Compound; Symmetry; Case; Functional; Remark; Result; observed
Se1 Sn1; -; nanosheet; DFT (PBEsol); -; "unit-cell edge length a 4.230 Å; unit-cell edge length b 4.239 Å; mean nearest-neighbor separation 2.685 Å; thickness t measured between outermost atomic centres 2.711 Å"; -
Pb4 S1 Se3; Pmm2; -; B3LYP; -; theoretical band gap E_g 1.44 eV; -
C4 Nb1 Ti3; R-3m; under biaxial strain of -1% in the (0001) plane; DFT-LDA; -; "unit-cell edge length a 3.022 Å; c-axis lattice parameter 29.97 Å; ρ_calc 5.980 g/cm3; mean nearest-neighbor separation 2.139 Å; minimum first-shell distance around Ti 2.128 Å; d_max from Ti to its first coordination shell 2.143 Å"; -
Ge2In2STe4; Cm; at 8 GPa; r2SCAN meta-GGA; -; density of electronic states g(E) within roughly 0.2 eV on either side of the Fermi level 0.266 states/eV per atom; -
Cd4 Mg1 Te6 Zn1; Cm; under biaxial strain of +1% in the (001) plane; DFT (PBE); -; average electron effective mass 0.08 m₀; -
cubic SrTiO3; -; under biaxial strain of -2% in the (111) plane; rigid-ion Morse (force field); -; minimum optical phonon frequency ω_min at the Γ point (imaginary modes negative) 165.8 cm⁻¹; -
Fe2PtPd; I4/mmm; -; DFT-LDA; -; "density of electronic states g(E) within roughly 0.2 eV on either side of the Fermi level 0.700 states/eV per atom; average electron speed at the Fermi level 4.123 10⁵ m/s; spin polarisation of the electronic states near the Fermi level -51.39 %; highest spin moment of any atom 2.902 μ_B"; -
Cd1 Hf2 Mg1 O6; R3; shear strain of +3.38% between the [0001] and [11-20] directions; PBE0@PBE; -; theoretical smallest valence-to-conduction band gap at the same k-point 6.133 eV; -
In4 O4 Se1 Te1; Cmmm; -; PBEsol+D3; -; theoretical band gap E_g 0.00 eV; -
C2 Nb1 Zr1; P4/nmm; -; SevenNet-l3i5 (machine-learned potential); -; ΔE_f -0.70 eV atom⁻¹; -
λ-LaBO3; -; -; r2SCAN meta-GGA; without LO-TO splitting; highest phonon wavenumber at q = 0 (without LO–TO splitting) 1378 cm⁻¹; -
InAlAsSb; Pm; -; DFT (PBE); -; ΔE_f -0.22 eV atom⁻¹; -
Ga1 In1 Se2; P63mc; under biaxial strain of -1.5% in the (0001) plane; PBE+D3(BJ); -; minimum optical phonon frequency ω_min at the Γ point (imaginary modes negative) 18.07 cm⁻¹; -
Cu1 In1 Te2; I-42d; under biaxial strain of +1.5% in the (100) plane; DFT (PBEsol); -; volume per atom 29.9 Å³/atom; unstrained Cu1 In1 Te2 (I-42d): volume 29.33 Å³/atom (diffraction)
Mg1 N4 Si2 Zn1; Pc; under biaxial strain of +2% in the (001) plane; PET-MAD-S 1.6+D3(BJ) (machine-learned potential); -; "total energy per atom referenced to zero strain 8.868 meV atom⁻¹; direction-averaged in-plane stress σ_ip (positive for tension) 6.882 GPa"; -
rock-salt YN; -; ε_[110] = -1.6%, uniaxial; DFT (PBE); without LO-TO splitting; highest phonon wavenumber at q = 0 (without LO–TO splitting) 200 cm⁻¹; -
O2 Si1; Cc; -; non-SCC DFTB (tight binding); -; volume per atom 14.3 Å³/atom; volume 14.74 Å³/atom (diffraction)
Co3 Mg2 O5; Imm2; -; DFT (PBEsol); -; magnetization M 0.90 μB per atom; -
Hf1 Si8 Ti7; Cm; ε_[010] = -0.8%, uniaxial; DFT-LDA; -; "density of electronic states g(E) within roughly 0.4 eV on either side of the Fermi level 0.384 states/eV per atom; total energy per atom referenced to zero strain 0.751 meV atom⁻¹; uniaxial stress σ (positive in tension) -1.812 GPa"; -
C3 Ge1 Si3 Sn1; Pmm2; -; DFT (PBE); -; volume per atom 13.8 Å³/atom; -
Mn1 Os1 Ti2; Fm-3m; P = 6 GPa; DFT (PBE); -; "unit-cell edge length a 6.036 Å; ρ_calc 10.30 g/cm3; mean nearest-neighbor separation 2.614 Å; minimum first-shell distance around Mn 2.614 Å; d_max from Mn to its first coordination shell 2.614 Å; ΔV/V_0 -2.703 %"; -
O6 Si2 Sn1; C2; under biaxial strain of -1.2% in the (010) plane; DFT (PBE); -; "unit-cell edge length a 9.243 Å; unit-cell edge length b 4.980 Å; c-axis lattice parameter 5.692 Å; ρ_calc 3.433 g/cm3; mean nearest-neighbor separation 1.675 Å; minimum first-shell distance around Si 1.636 Å"; -
Ag1 Co2 Cu2; C2/m; ε_[001] = -1%, uniaxial; DFT (PBEsol); -; "unit-cell edge length a 7.973 Å; unit-cell edge length b 3.554 Å; c-axis lattice parameter 5.785 Å; ρ_calc 9.684 g/cm3; mean nearest-neighbor separation 2.503 Å; minimum first-shell distance around Co 2.473 Å"; -
Fe1 Ni1 O2; C2/m; ε_[010] = -1.5%, uniaxial; DFT (PBEsol); -; "unit-cell edge length a 5.368 Å; unit-cell edge length b 2.799 Å; c-axis lattice parameter 5.012 Å; ρ_calc 6.738 g/cm3; mean nearest-neighbor separation 2.068 Å; minimum first-shell distance around Ni 2.082 Å"; -
Hf2 O9 Pb3 Ti1; Pm; -; MACE-MPA-0+D3(BJ) (machine-learned potential); -; volume per atom 13.9 Å³/atom; -
Ba1 Cu1 Hf1 O4; I4mm; P = 8 GPa; DFT-LDA; doubtful; density of electronic states g(E) within roughly 0.2 eV on either side of the Fermi level 0.108 states/eV per atom; -
Cd1 Mg2 O4 Zn1; Amm2; under biaxial strain of -1.2% in the (001) plane; DFT (PBEsol); -; volume per atom 13.3 Å³/atom; -
O5 W1 Zr1; I4mm; -; PET-OMat-S (machine-learned potential); without LO-TO splitting; highest phonon wavenumber at q = 0 (without LO–TO splitting) 977 cm⁻¹; -
Cd1 Se4 Zn3; P3m1; -; PET-OMat-S (machine-learned potential); without LO-TO splitting; highest phonon wavenumber at q = 0 (without LO–TO splitting) 224 cm⁻¹; -
tetragonal PbTiO3; P4mm; under biaxial strain of +1% in the (001) plane; DFT (PBE); -; relative change in the (001) interplanar spacing -2.199 %; -
Mg1 S2 Te1 Zn2; Imm2; -; DFT (PBE); -; average electron effective mass 0.16 m₀; -
α-As; -; ε_[1-100] = +2.4%, uniaxial; PBE+D3(BJ); -; mean strain normal to the load axis -0.776 %; -